Computed values

optPBE-vdW run on CdZn3Se3Te (P3m1, trigonal), [11-20] axis strained uniaxially by -0.75% finished: computed energy gap = 0.00 eV
hybrid DFT (HSE06) run on LiHgBiF6 (P3) finished: computed energy gap = 4.72 eV
DFT (r2SCAN) run on Na2BaSiTe4 (I-42m, tetragonal), cell parameters taken from Na2BaSiSe4 finished: computed energy gap = 1.07 eV
HSEsol run on Sc8Zr2ZnIn (I4/mmm, tetragonal) finished: computed energy gap = 0.00 eV
DD-RSH-CAM run on FrCs2I3Cl6 (C2/m, monoclinic) finished: computed energy gap = 4.82 eV
vdW-DF2 run on KTlH2F4 (I422, tetragonal) finished: computed energy gap = 4.62 eV
evGW0@r2SCAN run on InAlP2 (R3m, rhombohedral), +3% biaxial strain in (11-20), no Poisson relaxation finished: computed energy gap = 1.85 eV; vs experiment: In0.5Al0.5P (zincblende random alloy, F-43m): smallest direct gap = 2.6 eV (film, low-temperature optical absorption)
r2SCAN+rVV10 run on Ni4SeO3 (I-42m) finished: computed energy gap = 0.00 eV
HISS run on HfSnO4 (Cmmm, orthorhombic) finished: computed energy gap = 5.11 eV
HSEsol run on cubic distrontium silicide, (001) plane strained biaxially by -0.8% finished: computed energy gap = 0.67 eV
evGW0@PBEsol run on SrPdH4 (Immm, orthorhombic), [001]–[100] shear strain: +3% finished: computed energy gap = 2.93 eV
DD-RSH-CAM run on silver gallium telluride (I-42d, tetragonal), [110] axis strained uniaxially by -2.25% finished: computed energy gap = 1.38 eV; vs experiment: unstrained AgGaTe2 (I-42d): band gap = 1.32 eV
mBEEF run on LaYAuZn (F-43m, cubic) finished: computed energy gap = 0.00 eV
DFT (r2SCAN) run on InGa2Al3As6 (P3m1) finished: computed energy gap = 0.82 eV
DFT-PBEsol run on BaAgO2 (Cmmm) finished: computed energy gap = 0.00 eV
hybrid DFT (HSE06) run on CoPt (P4/nmm, tetragonal), cell parameters taken from RuPt (remark: doubtful: the cell isn't fully relaxed) finished: computed energy gap = 0.00 eV; vs experiment: unstrained CoPt (phase not stated): band gap = 0 eV (metallic, no gap)